First-principles data

With r²SCAN, from the Fermi surface, we obtain for tetragonal Ta₉MnFe₁₀Sb₁₀ in P-4m2 a mean plasma frequency of 0.51 eV.
Calculations on tetragonal InAl₄N₅ in I-4m2 with DFT-r2SCAN yield an energy of formation of -1.26 eV per atom.
Calculations on a (111)-oriented surface of cubic ScHfCu₂ in Fm-3m with DFT-r2SCAN yield a surface energy of 1.68 J/m².
With Eliashberg theory (on r²SCAN's linear response, with PBEsol's spin-orbit correction), we obtain for tetragonal V₅WSi₂ in P-4m2 (spin-orbit: if heavy) a superconducting temperature by isotropic Eliashberg theory of 12.8 K, a superconducting temperature by anisotropic Eliashberg theory in r2SCAN, with any correction for spin-orbit coupling of 15.0 K, an electron-phonon coupling λ of 0.86, a logarithmic mean energy of the phonons that couple in r2SCAN, with any correction for spin-orbit coupling of 25.4 meV, a Sommerfeld coefficient γ in r2SCAN, with any correction for spin-orbit coupling of 41.98 mJ/(mol K²) and a London penetration depth without defects in r2SCAN, with any correction for spin-orbit coupling of 93 nm.
Calculations on hexagonal Be₄TeO₇ in P6₃mc with DFT-r2SCAN yield a volume of 9.1 Å³ per atom. Experimentally, Be4TeO7 (F-43m) has a volume of 9.06 Å³/atom (diffraction).
With DFT-r2SCAN, we obtain for the (210) surface of CaBe2Zn9 in I41/amd a surface energy of 1.19 J/m².
Calculations on orthorhombic MnCoGe with DFT-PBEsol yield a net moment of 1.19 μB per atom. In the lab, it shows a saturation moment per atom of 1.287 μB (orthorhombic TiNiSi-type, literature measurement).
Calculations on PbAs2O6 in P-31m (temperature: 300) with DFT-r2SCAN yield a lattice thermal conductivity in its best direction at 300 K by the Boltzmann equation in r2SCAN of 10.52 W/(m K), a mean lattice thermal conductivity with one isotope of each element at 300 K by the Boltzmann equation in r2SCAN of 8.25 W/(m K), a share of the heat-carrying phonons' scattering that is by four-phonon collisions at 300 K by the Boltzmann equation in r2SCAN of 6.8 %, a free path beyond which half of the heat is carried at 300 K by the Boltzmann equation in r2SCAN of 13.6 nm, a lattice thermal conductivity along a at 300 K by the Boltzmann equation in r2SCAN of 10.52 W/(m K) and a lattice thermal conductivity along b at 300 K by the Boltzmann equation in r2SCAN of 10.52 W/(m K).
Calculations on a (10-17)-oriented surface of rhombohedral MgScS₂ in R-3m with DFT-r2SCAN yield a surface energy of 0.68 J/m².
Calculations on wurtzite beryllium sulphide with DFT-r2SCAN yield an electronic permittivity by r2SCAN of 4.94.
With DFT-r2SCAN, we obtain for orthorhombic La₂O₂(O₂) in Immm an electronic permittivity of 3.78, a lowest optical vibration at Γ of 113 cm⁻¹, a highest vibration at Γ, with the longitudinal shift of 868 cm⁻¹, a total width of the hyperbolic ranges of 260 cm⁻¹ and a lowest polar vibration of 171 cm⁻¹.
With r²SCAN+U, we obtain for CaV4O10 in Pmm2 an energy of formation of -2.56 eV per atom.
With DFT-r2SCAN, we obtain for monoclinic Ca₃Sc₄O₈ in C2/m a shear modulus of 87 GPa and a Young's modulus of 219 GPa.
With AMSET without the carriers' screening of phonons (r²SCAN's bands fitted to HSE06's, with spin-orbit coupling), we obtain for rhombohedral Li₆LaSb₃ in R-3m (temperature: 900, bands: hse06, carriers: electrons, doping: 19) a mobility of electrons at 900 K by AMSET of 19 cm²/(V s), a mobility of electrons at 900 K by AMSET along the second-best axis of 24 cm²/(V s), a share of polar phonons in the pure crystal's scattering of electrons at 900 K of 95 %, a rate at which polar phonons scatter electrons in the pure crystal at 900 K of 212.8 per ps, a mobility with 10¹⁹ electrons per cm³ at 900 K by AMSET of 19 cm²/(V s) and a conductivity with 10¹⁹ electrons per cm³ at 900 K by AMSET of 68 S/cm.
With DFT-r2SCAN, we obtain for Sc2Pt2GeTe in I-42d a net moment of 0.00 μB per atom.
With DFT-r2SCAN, we obtain for Pd5CuHg3 in C2/m a theoretical band gap of 0.00 eV.
With DFT-r2SCAN, we obtain for tetragonal mercury(II) fluoride in P4₂/mnm an energy of formation of -1.57 eV per atom. As measured, HgF2 (Fm-3m) has a formation enthalpy of -100 kcal/mol (298 K).
With PBE0, we obtain for rhombohedral Ba₃La(BO₃)₃ in R-3 a net moment of 0.00 μB per atom.
Calculations on Al4Ti3O12 in C2/m with DFT-HSE06 yield a net moment of 0.00 μB per atom.
Calculations on perovskite SrVO₃ with DFT-r2SCAN yield a contrast of the reflectance between polarisations at 555 nm of 0 points.
With r²SCAN+rVV10, we obtain for tetragonal MgIn₆As₄Se₄ in P-42m a net moment of 0.00 μB per atom.
With r²SCAN+U, with HSE06's ε∞, we obtain for Cu2ZnTi2Ta2O12 in Pnnn a highest vibration at Γ, with the longitudinal shift of 835 cm⁻¹.
Calculations on cubic TaCoSi in F-43m with DFT-r2SCAN yield a bulk modulus of 219 GPa.
Calculations on orthorhombic AlGe₂AsO₈ in Immm with DFT-r2SCAN yield a shear modulus of 150 GPa and a Young's modulus of 372 GPa.
Calculations on cubic KSrNi₂H₆ in Fm-3m with DFT-r2SCAN yield a least plasma energy over polarisations of 3.01 eV, a ratio of the second-greatest to the greatest of the three principal plasma energies of 1, a share of sunlight that a flat surface absorbs of 55 %, a transmittance of daylight through a film 10 nm thick of 55 %, a plasmonic quality −ε1/ε2 at 633 nm of 0.42 and a reflectance at 633 nm of 53 %.
With DFT-HSE06, we obtain for Sr3Ga2O6 in I4/mmm a theoretical least direct gap of 3.57 eV.
With DFT-PBEsol, we obtain for cubic FeCo₇ in Fm-3m a phonon-limited resistivity at 300 K along the best direction of 2.46 μΩ cm, a mean spin polarisation of a current that phonons alone scatter of 93 %, a size of the mean spin polarisation of a current that phonons alone scatter of 93 % and a largest spin polarisation along any direction of a current that phonons alone scatter of 93 %.
With DFT-HSE06, we obtain for tetragonal MgZnCl₄ in I4₁cd a theoretical least direct gap of 6.08 eV.
With DFT-r2SCAN, we obtain for monoclinic Ba₂CaFeMo₂O₉ in Pc an energy of formation of -2.56 eV per atom.
Calculations on orthorhombic CsGd₂CuS₄ in Cmcm with r²SCAN+rVV10 yield a free path beyond which half of the heat is carried at 300 K by the Boltzmann equation in r2SCAN of 45.0 nm and a share of the heat-carrying phonons' scattering that is by four-phonon collisions at 300 K by the Boltzmann equation in r2SCAN of 8.8 %.
With rev-vdW-DF2, we obtain for Ti2Te3 in P63/mmc a volume of 24.8 Å³ per atom.
With DFT-r2SCAN, we obtain for tetragonal TaBeB in I-4m2 a density of 11.24 g/cm³, a cohesive energy of 6.66 eV/atom and a states at Fermi level of 0.067 per eV per atom.